compound & symmetry & case & theory & remark & result & observed \\
\hline
As1 B3 In1 N3 & #25 & - & LAK & - & electronic DOS in a window of about ±0.2 eV centered on the Fermi energy 0.158 states/eV per atom & - \\
AgSnTeSe & R3m & - & DFT-PBE & doubtful & electronic DOS in a window of about ±0.2 eV centered on the Fermi energy 0.295 states/eV per atom & - \\
Pd3 Pt3 Si2 & #47 & - & DFT-PBE & - & electronic DOS in a window of about ±0.2 eV centered on the Fermi energy 0.318 states/eV per atom & - \\
double perovskite Ba2FeMoO6 & Fm-3m & +1.5% uniaxial strain along [111], other dimensions held & DFT-PBEsol & - & electronic DOS in a window of about ±0.2 eV centered on the Fermi energy 0.199 states/eV per atom; DOS spin polarization near E$_F$ -100 %; maximum local spin moment 3.695 μ_B; total energy per atom referenced to zero strain 2.253 meV per atom; uniaxial stress (tension positive) 3.983 GPa & Ba2FeMoO6 (Fm-3m): ordered moment = 4.1 μB (for Fe, give or take 0.1, at 10 K, by neutron diffraction, on a powder) \\
Co7 Pd1 & #69 & - & DFT-r2SCAN & - & electronic DOS in a window of about ±0.2 eV centered on the Fermi energy 0.850 states/eV per atom; DOS spin polarization near E$_F$ -71.63 %; maximum local spin moment 1.942 μ_B & - \\
ordered Ta$_{0.5}$Nb$_{0.5}$Mo$_3$ & #123 & on the lattice of TaNbCo6 & PW91 & - & electronic DOS in a window of about ±0.2 eV centered on the Fermi energy 0.817 states/eV per atom & - \\
titanium nitride & - & - & RPBE & - & electronic DOS in a window of about ±0.2 eV centered on the Fermi energy 0.435 states/eV per atom; mean Fermi speed 6.891 10⁵ m/s & - \\
Al1 Ge2 Sn1 & #25 & - & DFT-r2SCAN & - & electronic DOS in a window of about ±0.2 eV centered on the Fermi energy 0.364 states/eV per atom; mean Fermi speed 10.03 10⁵ m/s & - \\
Ag1 Eu1 O2 & #166 & - & DFT (LDA) & - & electronic DOS in a window of about ±0.2 eV centered on the Fermi energy 1.233 states/eV per atom; mean Fermi speed 0.853 10⁵ m/s; DOS spin polarization near E$_F$ 100 %; maximum local spin moment 6.078 μ_B & - \\
Hf1 Ni1 Si4 Ti2 & #6 & - & DFT-PBEsol & - & electronic DOS in a window of about ±0.2 eV centered on the Fermi energy 0.523 states/eV per atom & - \\
Ag1 Cu1 O2 & #12 & -1% biaxial strain in the (001) plane & DFT-PBE & - & electronic DOS in a window of about ±0.2 eV centered on the Fermi energy 0.305 states/eV per atom; mean Fermi speed 1.933 10⁵ m/s; total energy per atom referenced to zero strain 1.280 meV per atom & - \\
C1 Cr1 N2 Ti2 & #164 & - & DFT-PBEsol & - & electronic DOS in a window of about ±0.2 eV centered on the Fermi energy 0.305 states/eV per atom; DOS spin polarization near E$_F$ -18.88 %; maximum local spin moment 2.240 μ_B & - \\
Bi2 Pb1 Si1 & #160 & - & rev-vdW-DF2 & - & electronic DOS in a window of about ±0.2 eV centered on the Fermi energy 0.484 states/eV per atom; mean Fermi speed 6.640 10⁵ m/s & - \\
ordered Hf$_{0.25}$Zr$_{0.75}$N & #166 & -1.5% uniaxial strain along [0001] & DFT-PBEsol & - & electronic DOS in a window of about ±0.2 eV centered on the Fermi energy 0.300 states/eV per atom; uniaxial stress (tension positive) -5.052 GPa & - \\
Au1 Cu1 O2 & #166 & - & DFT-PBEsol & - & electronic DOS in a window of about ±0.2 eV centered on the Fermi energy 0.477 states/eV per atom; mean Fermi speed 3.350 10⁵ m/s & - \\
Fe5 Ge2 Mn1 Sn2 & #8 & - & revTPSS & - & electronic DOS in a window of about ±0.2 eV centered on the Fermi energy 0.541 states/eV per atom; DOS spin polarization near E$_F$ -4.46 %; maximum local spin moment 2.280 μ_B & - \\
Ni1 Pt1 Te2 & #160 & +1% biaxial strain in the (0001) plane & DFT-PBE & - & electronic DOS in a window of about ±0.2 eV centered on the Fermi energy 0.533 states/eV per atom; mean Fermi speed 6.789 10⁵ m/s & - \\
Hf3 Mo1 N2 & #38 & - & DFT-PBE & - & electronic DOS in a window of about ±0.2 eV centered on the Fermi energy 0.470 states/eV per atom & - \\
L12 Pt$_3$Mn & #221 & on the lattice of Pt3Zn & MS2 & - & electronic DOS in a window of about ±0.2 eV centered on the Fermi energy 0.712 states/eV per atom; DOS spin polarization near E$_F$ 22.13 %; maximum local spin moment 3.793 μ_B & unstrained Pt3Mn (Pm-3m): ordered moment = 3.6 μB (for Mn) \\
hexagonal Ni$_2$In & - & - & DFT-r2SCAN & doubtful & electronic DOS in a window of about ±0.2 eV centered on the Fermi energy 0.579 states/eV per atom & - \\
C3 Ge3 Si2 & #156 & - & DFT-PBE & - & electronic DOS in a window of about ±0.2 eV centered on the Fermi energy 0.139 states/eV per atom & - \\
fluorite-type platinum dialuminide & #225 & - & rVV10 & - & electronic DOS in a window of about ±0.2 eV centered on the Fermi energy 0.395 states/eV per atom; mean Fermi speed 9.873 10⁵ m/s & - \\
Cd3 Se2 Te1 & #71 & - & LAK & - & electronic DOS in a window of about ±0.2 eV centered on the Fermi energy 0.106 states/eV per atom & - \\
Sn5Si3 & P3m1 & - & PW91 & - & electronic DOS in a window of about ±0.2 eV centered on the Fermi energy 0.135 states/eV per atom & - \\